{"compound": "Bi₃InO₁₂Sb₄", "space_group": "P1", "method": "r2SCAN meta-GGA", "formation energy from the elements [eV atom⁻¹]": -1.38}
{"compound": "mercury titanate (HgTiO₃)", "space_group": "R3̄", "method": "DFT (PBEsol)", "formation energy from the elements [eV atom⁻¹]": -1.97}
{"compound": "LaIrP", "space_group": "I41md", "method": "HSE06 hybrid DFT", "V/N [Å³ per atom]": 20.4}
{"compound": "Pt3Ag", "space_group": "P4/mmm", "method": "BEEF-vdW", "electronic density of states near the Fermi level (within about 0.2 eV) [states/eV per atom]": 1.478, "mean Fermi velocity ⟨vF⟩ [10⁵ m/s]": 2.792}
{"compound": "Si₃Ti₂V", "space_group": "Amm2", "method": "r2SCAN meta-GGA", "lowest Γ-point phonon frequency excluding acoustic modes (imaginary reported as negative) [1/cm]": 157.8}
{"compound": "AlPSeZn", "space_group": "R3m", "method": "HSE06 hybrid DFT", "calculated minimum vertical band gap [eV]": 3.067, "hole conductivity effective mass (directional harmonic mean) [mₑ]": 0.324}
{"compound": "strontium molybdate(VI) (SrMoO₄)", "space_group": "Cmcm", "lab value": "SrMoO4 (I41/a): volume = 14.55 Å³/atom (diffraction)", "method": "r2SCAN meta-GGA", "V/N [Å³ per atom]": 16.6}
{"compound": "caesium peroxide (CsO)", "space_group": "Cmce", "system": "+2.25% strain along the [010] axis, no transverse cell relaxation", "method": "DFT-LDA", "calculated minimum vertical band gap [eV]": 1.861}
{"compound": "ZrMnCoGe", "space_group": "F-43m", "system": "-1.5% biaxial strain in the (001) plane", "method": "HSE06 hybrid DFT", "V/N [Å³ per atom]": 13.1}
{"compound": "cubic strontium dichloride", "lab value": "thermal conductivity = 2.3 W/(m K) (300 K)", "method": "r2SCAN meta-GGA", "κl,avg (300 K) [W m⁻¹ K⁻¹]": 2.910, "mean κ_lat of the monoisotopic crystal at room temperature [W m⁻¹ K⁻¹]": 2.933}
{"compound": "CaCuGaY", "space_group": "F4̄3m", "method": "HSE06 hybrid DFT", "electronic density of states near the Fermi level (within about 0.2 eV) [states/eV per atom]": 0.441, "mean Fermi velocity ⟨vF⟩ [10⁵ m/s]": 6.023, "modulus of rigidity (Hill average) [GPa]": 31.28, "Young's modulus (Voigt–Reuss–Hill average) [GPa]": 78.73, "C11 [GPa]": 78.80, "C12 [GPa]": 42.08}
{"compound": "BaSrCa2P2O", "space_group": "I4mm", "system": "-1% uniaxial strain along [001]", "method": "HSE06 hybrid DFT", "mean transverse strain ε_trans [%]": 0.180}